| Crystal | Space group | System | Theory | Result | experimental value |
|---|---|---|---|---|---|
| M'-type gadolinium tantalate | - | [010], [100] shear strain component = +1.5% | PBEsol+U | total magnetic moment per atom 1.2 μB/atom | unstrained GdTaO4 (C2/c): saturation moment per atom 1.147 μB (powder, saturating magnetisation at 2 K and 9 T) |
| Hg3STe2 | P63mc, hexagonal | - | LDA | E_form -0.1 eV/atom | - |
| ScAu2Sn | P4/mmm, tetragonal | - | SCAN | computed band-gap energy 0.0 eV | - |
| TiSiC2 | R3m, rhombohedral | - | SOGGA | E_form 0.0 eV/atom | - |